compound; space group; case; theory; remark; result; expt.
MgCN2; P63/mmc; -; r2SCAN50; -; theoretical Eg 7.90 eV; -
PtScP; F4̄3m, cubic; -; r²SCAN; -; E_f -1.24 eV per atom; -
Mg2GeO4; Fd-3m; -3% uniaxial strain along [001]; HSE06; without LO-TO splitting; ω_max(Γ) 794 cm^-1; unstrained Mg2GeO4 (Fd-3m): highest zone-centre phonon = 777 cm⁻¹ (powder, Raman)
C₂Cl₄S₂; P2₁/c, monoclinic; at a pressure of 1.5 GPa; rVV10; without LO-TO splitting; ω_max(Γ) 791 cm^-1; -